When La2HfO5 (space group C2/c) is calculated with HSE06, the calculated band-gap energy is 4.87 eV.
When ordered Ba2.5Sr3.5ScInIr2O12 (space group P2) is calculated with HSE06, the calculated band-gap energy is 3.08 eV.
We ran r²SCAN on PdAl2 (space group Im-3m) and found that its calculated band-gap energy is 0.00 eV.
We ran LAK on ordered Mg0.5Zn0.5SiP2 (space group I-4) and found that its calculated band-gap energy is 2.05 eV.
When ordered MoTe1.5Se0.5 (space group P3m1) is calculated with HSE06, the calculated band-gap energy is 0.99 eV.
We ran an optimally tuned hybrid with spin-orbit coupling on ordered Cd0.5Zn0.5Te0.75Se0.25 (space group C2) and found that its calculated band-gap energy is 1.94 eV.
We ran HSE06 on Cs2NaYI6 (space group P21/c) and found that its calculated band-gap energy is 4.37 eV. Measurements on Cs2NaYI6 (P21/c) find an optical gap of 3.65 eV (powder, diffuse reflectance).
When KCuZrS3 (space group Cmcm) is calculated with r²SCAN, the calculated band-gap energy is 0.85 eV. Experimentally, it has a band gap of 1.4 eV (powder, diffuse reflectance).
We ran an optimally tuned hybrid with spin-orbit coupling on Ag2HgSI2 (space group Cmc21) and found that its calculated band-gap energy is 3.13 eV.
When NaGdCd10O8S4 (space group P1) is calculated with HSE06, the calculated band-gap energy is 1.47 eV.
When Ag8Cd3MnSn3SiTe12S4 (space group Pm) is calculated with HSE06, the calculated band-gap energy is 0.85 eV.
When Sr4Ti3Nb2O15 (space group R-3m) is calculated with HSE06, the calculated band-gap energy is 3.12 eV.
We ran G0W0 with spin-orbit coupling on InAlSb2 (space group P-4m2) and found that its calculated band-gap energy is 1.17 eV.
We ran HSE06 on 2H-MoS2 (space group P63/mmc) and found that its calculated band-gap energy is 1.49 eV.
We ran HSEsol on Ag7MgBeAl7Te16 (space group P2) and found that its calculated band-gap energy is 1.83 eV.
When Ag7PSe6 argyrodite is calculated with HSE06, the calculated band-gap energy is 1.36 eV.
When LiMg7Hg7MoSe8S8 (space group Pm) is calculated with r2SCAN+rVV10, the calculated band-gap energy is 0.21 eV.
We ran HSE06 with spin-orbit coupling on LaInAs2 (space group P3m1) and found that its calculated band-gap energy is 0.70 eV.
We ran HSE06 on Cu2HgSiSe2S2 (space group C2) and found that its calculated band-gap energy is 1.23 eV.
We ran HSE06 on half-Heusler HfNiPb and found that its calculated band-gap energy is 0.29 eV.
We ran HSE06 on CuGaSi2O6 (space group C2/c) and found that its calculated band-gap energy is 3.92 eV.
When SrLa2Pd3S4 (space group I-42d) is calculated with HSE06, the calculated band-gap energy is 2.21 eV.
We ran GW (G0W0 from r2SCAN) on Lu2O2(CN2) (space group P-3m1) and found that its calculated band-gap energy is 5.91 eV.
We ran HSE06 on RbAg(OH)4 (space group C2/m) and found that its calculated band-gap energy is 3.22 eV.